Calculations on a neutral Mg vacancy (next to 4 Te) in Mg3SeTe2 (I-4m2) (30-atom cell, from the pure elements) with r²SCAN yield a formation energy E_f of 4.32 eV.
With r2SCAN0, we obtain for I substituting for Te in Mg4S3Te (P3m1) (1 in 4) a computed largest eigenvalue gap in the neighborhood of the Fermi level of 1.375 eV, a computed highest occupied to lowest unoccupied eigenvalue gap of 1.244 eV, a total spin moment m_s of the cell of 0.977 Bohr magnetons and a largest atomic spin magnetic moment of 0.027 Bohr magnetons.
With LDA, we obtain for the (100) face of Zn5S4Se (Imm2) (film thickness 5.7 Å) a computed band gap E_g of 2.28 eV.
Calculations on the (001) face of Si (8.2 Å thick hydrogen-passivated film) with PBEsol yield a distance between the slab's top and bottom atomic planes, not counting H of 6.744 Å and a smallest separation between two non-hydrogen atoms of 2.342 Å.
With PBEsol, we obtain for the (11-20) face of AlTaCSi (R3m) (film thickness 6.1 Å) a surface energy γ of 2.13 J m-2.
Calculations on neutral interstitial copper in rock salt YN (Fm-3m) (supercell size: 32 atoms) with PBE yield a computed highest occupied to lowest unoccupied eigenvalue gap of 0.000 eV.
With r2SCAN+rVV10, we obtain for a 2D sheet of HfSeTe (P3m1) (1L) a work function of 4.80 eV.
With MACE-MPA-0+D3(BJ) (machine-learned potential), we obtain for Ca3MgSi2 (Pn-3m) a polycrystalline shear wave velocity of 3.348 km/s and an elastic-constant Debye temperature T_D of 369.5 K.
With PBEsol, we obtain for a neutral selenium vacancy defect (site 1 of 4) in MgZn4SSe4 (R3m) (supercell size: 30 atoms, reference: pure elements) a formation energy E_f of 3.32 eV.
Calculations on the (111) face of vacancy-ordered double perovskite Cs2TiCl6 (film thickness 5.9 Å) with PBE yield a computed band gap E_g of 2.40 eV. Experimentally, Cs2TiCl6 (Fm-3m) has an optical gap of 2.54 eV (film, optical absorption onset).
Calculations on a thin (0001)-oriented layer of Ag2In3 (thickness of about 12 Å, with substitution of the outermost In by Sn) with PBEsol yield an avg. NN distance r_NN of 2.833 Å, a distance between the outermost atomic planes of 9.984 Å and a distance from a substituted site to the nearest host atom in the film of 2.955 Å.
With r2SCAN+D3(BJ), we obtain for GeCrTe3 (R-3) a computed band gap E_g of 0.54 eV. As measured, GeCrTe3 (R-3) has a band gap of 0.6 eV (indirect, approximate).